1. lutetium aluminum telluride (LuAlTe) (space group P4/nmm, tetragonal): DFT (PBEsol) formation energy -0.67 eV per atom
2. TlGeI3 (space group R3m, rhombohedral): optB86b-vdW formation energy -0.38 eV per atom
3. YMgPdSn (space group F-43m): r2SCAN meta-GGA formation energy -0.64 eV per atom
4. In2Sn17 intermetallic (space group P1, triclinic): r2SCAN meta-GGA formation energy 0.07 eV per atom
5. TiBeB (space group P-6m2), no spin: r2SCAN meta-GGA formation energy -0.58 eV per atom
6. Zr3As2S (space group R-3m, rhombohedral): r2SCAN meta-GGA formation energy -1.44 eV per atom
7. ZrVGe (space group I4/mmm): r2SCAN meta-GGA formation energy -0.76 eV per atom
8. lithium thioantimonate (space group I-42m, tetragonal): HSE06 hybrid DFT formation energy -0.95 eV per atom
9. lithium barium antimonide (LiBaSb) (space group P6_3/mmc, hexagonal): r2SCAN meta-GGA formation energy -1.15 eV per atom
10. Sc6Rh4Sn intermetallic (space group P-6m2, hexagonal): r2SCAN meta-GGA formation energy -0.65 eV per atom
11. KHf3N4 (space group R3m): r2SCAN meta-GGA formation energy -1.59 eV per atom
12. ThHg2 intermetallic (space group P6/mmm, hexagonal): r2SCAN meta-GGA formation energy -0.34 eV per atom
13. Ca7Mg5Te4O24 (space group P-4, tetragonal): r2SCAN meta-GGA formation energy -2.50 eV per atom
14. calcium indium fluoride (CaInF3) (space group R3m, rhombohedral): r2SCAN meta-GGA formation energy -3.19 eV per atom
15. potassium niobium oxide (KNb2O5) (space group I4_1/amd, tetragonal): DFT (PBEsol) formation energy -2.59 eV per atom
16. Mg3ZrHg5 intermetallic (space group R3m, rhombohedral): r2SCAN+rVV10 formation energy -0.18 eV per atom
17. scandium rhodium carbide (Sc2Rh6C) (space group Fm-3m, cubic): r2SCAN+rVV10 formation energy -0.69 eV per atom
18. L12 ScAl3 (space group Pm-3m): r2SCAN meta-GGA formation energy -0.48 eV per atom; vs lab value: formation enthalpy = -0.451 eV/atom (L12 ordered cubic, 300 K)
19. Ge3Sb2Te5I2 (space group P-3m1, trigonal): r2SCAN+D4 formation energy -0.13 eV per atom
20. strontium vanadium oxide (Sr19V12O49) (space group P3, trigonal), ISPIN = 1: r2SCAN meta-GGA formation energy -3.08 eV per atom
21. lithium manganese bromide (Li2MnBr6) (space group P-31m, trigonal): r2SCAN+U formation energy -1.02 eV per atom
22. AlBN2 (space group Pmc2_1, orthorhombic): HSE06 hybrid DFT formation energy -1.13 eV per atom
23. LiHf2N3 (space group Immm): DFT (PBE) formation energy -1.41 eV per atom
24. Y3Sc6Tl2PbC3 (space group P4/mmm): r2SCAN meta-GGA formation energy -0.71 eV per atom